DFT (LDA) predicts that Hg4TeO7 (F-43m, cubic) has an electronic density of states near the Fermi level (within about 0.4 eV) of 0.281 states/eV per atom.
DFT-r2SCAN predicts that w-BN (+1.5% uniaxial strain along [0001]) (remark: without LO-TO splitting) has a highest Γ-point phonon frequency of 1134 cm^-1. In the lab, unstrained BN (hexagonal, AA' stacking, P63/mmc) shows a highest zone-centre phonon of 1367 cm⁻¹ (infrared spectroscopy).
DFT-r2SCAN predicts that SnSiGe2O8 (C2/c, monoclinic) has a ρ of 6.060 g cm⁻³, a mean nearest-neighbour distance of 1.841 Å, a unit-cell edge length a of 12.44 Å, a b-axis lattice constant of 5.845 Å, a c lattice constant of 8.859 Å and an interaxial angle β in the conventional cell of 134.4 degrees.
DFT-PBE predicts that LaFePtGe2 (I-4m2) (-3% biaxial strain in the (001) plane) has an electronic density of states near the Fermi level (within about 0.2 eV) of 1.112 states/eV per atom, a spin polarization ratio near the Fermi energy of -37.64 %, a largest local magnetic moment (spin contribution) of 2.143 μ_B, a strain energy per atom of 14.54 meV atom⁻¹ and an average in-plane normal stress (+ tensile, − compressive) of -3.441 GPa.